DFT results

Mg3Zn5S5Se3 (P3m1) by DFT-PBEsol → calculated smallest direct gap 1.454 eV
Cd3MgSeTe2S (Pm, No. 6) by DFT-PBEsol → calculated smallest direct gap 0.302 eV
SnSi11 (Pmm2) by r2SCANh → calculated smallest direct gap 0.930 eV
InBr2I (P63/mmc), on the lattice of GaBr2I by DFT-PBEsol → calculated smallest direct gap 0.622 eV
Zn2MgSSe2 (P3m1, No. 156), same cell size and shape as MgCd2SSe2 by hybrid DFT (HSE06) → calculated smallest direct gap 2.157 eV
barium hexafluorostannate (Fm-3m, No. 225) by DFT (r2SCAN) → calculated smallest direct gap 6.817 eV
magnesium dititanate (Pmmn, No. 59) by DSH → calculated smallest direct gap 6.569 eV; vs measured: MgTi2O5 (alloy, Cmcm): band gap = 3.4 eV
PtCa2H4 (I4/mmm, No. 139) by DFT-PBEsol → calculated smallest direct gap 0.572 eV
Y2S2Se (Immm, No. 71) by hybrid DFT (HSE06) → calculated smallest direct gap 3.176 eV
Mg3CdTe4 (P-43m), -0.5% uniaxial strain along [111] by DFT (r2SCAN) → calculated smallest direct gap 2.380 eV; vs measured: Mg3CdTe4 (alloy, F-43m): band gap = 2.8 eV (film)
cubic strontium hafnate, under 10 GPa pressure by WC → calculated smallest direct gap 3.891 eV; vs measured: SrHfO3 (Pnma): band gap = 6.1 eV (film, spectroscopic ellipsometry)
Bi3Mg4Rb (P4/mmm, No. 123) by r2SCAN+D4 → calculated smallest direct gap 1.060 eV
SiSn3O8 (C2/m) by hybrid DFT (HSE06) → calculated smallest direct gap 3.198 eV
alpha-arsenic selenide, -3% uniaxial deformation along [001], cell otherwise fixed by r2SCAN+D3(BJ) → calculated smallest direct gap 1.806 eV; vs measured: unstrained As2Se3 (phase not stated): smallest direct gap = 2.2 eV (single crystal, optical absorption and photoconduction)
Ga6InP7 (I-4m2, No. 119), same cell size and shape as InGa6As7 by HISS → calculated smallest direct gap 1.930 eV
Ga3AlP2As2 (Fmm2), +1.8% shear strain between [010] and [001] by hybrid DFT (HSE06) → calculated smallest direct gap 2.058 eV
Hg2Mg2S3Se (Pmm2), on the lattice of Cd2Mg2S3Se by HISS+SOC → calculated smallest direct gap 2.169 eV
strontium zinc oxide (Cmcm, No. 63) by DFT (r2SCAN) → calculated smallest direct gap 2.673 eV; vs measured: SrZnO2 (Pnma): band gap = 3.95 eV (nanostructure, optical absorption edge)
BaSiF6 (R-3m), +1% uniaxial strain along [0001] by HISS → calculated smallest direct gap 11.38 eV, energy relative to the unstrained cell 0.442 meV/atom, uniaxial stress, positive in tension 1.054 GPa
Li3TeH (Pm-3m, No. 221) by DFT (LDA) → calculated smallest direct gap 3.620 eV
ZnCaO2 (I41/amd, No. 141) by DFT-PBEsol → calculated smallest direct gap 3.021 eV
VRhBa2O6 (Fm-3m, No. 225), same cell size and shape as Ba2RhTaO6 by DFT-PBEsol (remark: doubtful: the gap is so narrow that the bands may be crossed or inverted) → calculated smallest direct gap 0.115 eV
CaBaLi2Sb2 (P-3m1, No. 164) by DFT (r2SCAN) → calculated smallest direct gap 1.024 eV
SnBe2GeP4 (I-4, No. 82) by DFT (r2SCAN) → calculated smallest direct gap 1.468 eV
YRbS2 (P63/mmc, No. 194) by SCAN → calculated smallest direct gap 3.428 eV
bismuth selenoiodide (C2/m, No. 12) by RS-DDH → calculated smallest direct gap 2.044 eV; vs measured: BiSeI (Pnma): smallest direct gap = 1.39 eV (film, room-temperature photoluminescence peak)
Be3CdSTe3 (R3m, No. 160) by hybrid DFT (HSE06) → calculated smallest direct gap 2.444 eV, hole mass (harmonic mean over directions) 0.350 m_e
MoWTe4 (R3m, No. 160) by evGW0@r2SCAN → calculated smallest direct gap 1.504 eV
CsH2I (Pmmn, No. 59) by PBEsol+D3 → calculated smallest direct gap 4.293 eV
Al3NPAs (P3m1, No. 156), (11-20) plane strained biaxially by +0.5% by HSE12 → calculated smallest direct gap 0.416 eV, energy relative to the unstrained cell 0.704 meV/atom, mean in-plane stress, positive in tension 1.291 GPa
barium tritelluride (Cmcm, No. 63) by M06-2X → calculated smallest direct gap 2.457 eV
HgCu2Br2I2 (P1, No. 1) by hybrid DFT (HSE06) → calculated smallest direct gap 1.789 eV